Calculated properties

Ni₂GaSnAl (P2/m) ((1,1) superlattice) was studied in r²SCAN-L (remark: doubtful: it includes the strain energy of another functional's geometry), where its ΔHf equals -0.34 eV/atom.
Within mBEEF, Y₂ZnMg (P4/mmm) (remark: doubtful: it includes the strain energy of another functional's geometry) is found to have a ΔHf of -0.26 eV/atom.
Within r2SCAN, MoIrCo₂ (Amm2) is found to have a ΔHf of -0.07 eV/atom.
Within SevenNet-l3i5 (machine-learned potential), LaYZn2As2O2 (P21/m) (2 + 2 superlattice) is found to have a ΔHf of -1.85 eV/atom.
NiCuSn₄ (P4/mmm) was studied in MACE-MPA-0 (machine-learned potential), where its ΔHf equals -0.06 eV/atom.
Within PBEsol, FrCsPtH2 (P4/mmm) (2 + 2 superlattice) is found to have a ΔHf of -0.27 eV/atom.
Within HSE06, Cd4MgHgSe4Te2 (Pmm2) (1 + 1 superlattice) is found to have a ΔHf of -0.72 eV/atom.
Within SevenNet-l3i5 (machine-learned potential), SrLaRh (Cmcm) is found to have a ΔHf of -0.53 eV/atom.
Within MS0, ScInAl₂Sb₄ (P3m1) ((2,2) superlattice) (remark: doubtful: it includes the strain energy of another functional's geometry) is found to have a ΔHf of -0.17 eV/atom.
Within BLYP, LaYTa₂O₈ (P2) ((1,1) superlattice) (remark: doubtful: it includes the strain energy of another functional's geometry) is found to have a ΔHf of -3.54 eV/atom.
Cs₂CAs₂ (C2/m) was studied in PET-OMAD-S (machine-learned potential), where its ΔHf equals 0.04 eV/atom.
Cr₄AlGa (P4/nmm) ((2,2) superlattice) was studied in PET-OMat-S (machine-learned potential), where its ΔHf equals -0.08 eV/atom.
Within HSE06, Sr₂AgMg (P2₁/m) is found to have a ΔHf of -0.14 eV/atom.
Hf₂Fe₂Ir₂AlGa (P4̄m2) ((2,2) superlattice) was studied in PBEsol, where its ΔHf equals -0.70 eV/atom.
AlB2-type MgB2 (P6/mmm) was studied in HSE06 (remark: doubtful: it includes the strain energy of another functional's geometry), where its ΔHf equals -0.13 eV/atom. Measurements on it find a formation enthalpy of -51.5 kJ/mol (calorimetry).
VIr2 (C2/m) was studied in PET-OMAD-S (machine-learned potential), where its ΔHf equals -0.42 eV/atom.
CoNiFeCu (Pmm2) ((1,1) superlattice) was studied in LDA (remark: doubtful: it includes the strain energy of another functional's geometry), where its ΔHf equals 0.09 eV/atom.
pyrite-type ruthenium ditelluride was studied in r2SCAN, where its ΔHf equals -0.40 eV/atom. Experiment gives it a formation enthalpy of -179 kJ/mol (pyrite type, 298 K).
Within WC, LaCuAuGaGe (Imm2) ((1,1) superlattice) (remark: doubtful: it includes the strain energy of another functional's geometry) is found to have a ΔHf of -0.61 eV/atom.
Within HSE06, Hf₄Os₂Al₃In₃ (P6̄m2) ((1,1) superlattice) is found to have a ΔHf of -0.33 eV/atom.
Within SevenNet-l3i5 (machine-learned potential), Nb₅Mn (Cmmm) is found to have a ΔHf of 0.06 eV/atom.
BiSbNb₂O₈ (Cm) ((1,1) superlattice) was studied in WC, where its ΔHf equals -2.17 eV/atom.
Within PBEsol, AgAuAl₂ (Pm) ((3,3) superlattice) is found to have a ΔHf of -0.26 eV/atom.
LaScPd₂InGa (P2/m) ((1,1) superlattice) was studied in PBEsol, where its ΔHf equals -0.78 eV/atom.